- cesium scandium silver fluoride Cs2ScAgF6 (Fm-3m, #225): PBEsol volume 18 Å3/atom
- yttrium platinum germanide YPt4Ge (Pmma, #51): PET-OMAD-S (machine-learned potential) volume 17 Å3/atom
- PbCN2 (Pnma, #62): r²SCAN+rVV10 volume 16 Å3/atom [experimental value: PbCN2 (Pna21): volume = 15.75 Å³/atom (diffraction)]
- hafnium nitride HfN (P63/mmc, #194): PET-OMat-S (machine-learned potential) volume 12 Å3/atom [experimental value: HfN (Fm-3m): volume = 11.53 Å³/atom (diffraction)]
- ordered Mg0.4Cd0.6S0.2Te0.8 (Imm2, #44): HSE06 volume 32 Å3/atom
- LaSn (Cmcm): PBEsol volume 31 Å3/atom
- cobalt boride Co2B (I4/mmm, #139): r²SCAN+rVV10 volume 9 Å3/atom [experimental value: Co2B (I4/mcm): volume = 8.85 Å³/atom (diffraction)]
- LiSbS (P21/m): r2SCAN volume 23 Å3/atom
- Ag3CuIn3 intermetallic (P63/mmc, #194): r²SCAN+D3(BJ)-ATM volume 19 Å3/atom
- Ag2MgSiS4 (I-42m, #121): PBEsol volume 21 Å3/atom
- Ca4PtAu intermetallic (P4/mmm, #123): r²SCAN+D3(BJ) volume 29 Å3/atom
- La8CoPd3 intermetallic (R-3m, #166): SOGGA volume 29 Å3/atom
- Mn4PdNi5 intermetallic (Pmmm, #47): HSE06 (remark: doubtful: it relaxed to a cell whose proportions differ from the given one's by over 8%) volume 13 Å3/atom
- LaBiPbSnO6 (R3): PBEsol volume 16 Å3/atom
- Ba2Pd2LiAgZn2 (Pm): PBEsol volume 24 Å3/atom
- Mo3Se3STe2 (Cm, #8): r²SCAN+rVV10 volume 22 Å3/atom
- MgZrPtPd intermetallic (F-43m, #216): EAM (force field) volume 18 Å3/atom
- ordered Cd0.75Zn0.25Se (I-42m, #121): r2SCAN volume 27 Å3/atom
- Sr5N2Se2 (C2/m): r2SCAN volume 26 Å3/atom
- Fe3PdPt3Ni2 intermetallic (Cm, #8): PBEsol volume 13 Å3/atom
- yttrium scandium indium nitride Y3ScIn2N6 (Pmmm, #47): SevenNet-l3i5 (machine-learned potential) volume 14 Å3/atom
- BaO (F-43m): AM05 volume 26 Å3/atom
- vanadium rhodium carbide V2RhC (R3m, #160): PBEsol volume 11 Å3/atom
- bismuth gallium oxide BiGaO3 (R-3, #148): PBEsol (remark: doubtful: it relaxed to a cell whose proportions differ from the given one's by over 8%) volume 15 Å3/atom
- CuAg3Nb4O12 (P1): r2SCAN volume 12 Å3/atom
- Al3In2P3Sb2 (Imm2): PBEsol volume 26 Å3/atom
- ordered Ta0.5Nb0.5AsSe (C2/c, #15): PBEsol volume 18 Å3/atom
- osmium ruthenium arsenide OsRu8As6 (R-3, #148): SevenNet-0 (machine-learned potential) volume 16 Å3/atom
- Zn2SrK2Se3S (Cm, #8): r2SCAN volume 28 Å3/atom
- ordered Sn4As3Se0.5S0.5 (Immm, #71): PBEsol volume 24 Å3/atom
- Ti2VIr (Fm-3m): PBEsol volume 14 Å3/atom
- NbCoAs (Pnma): PBEsol volume 14 Å3/atom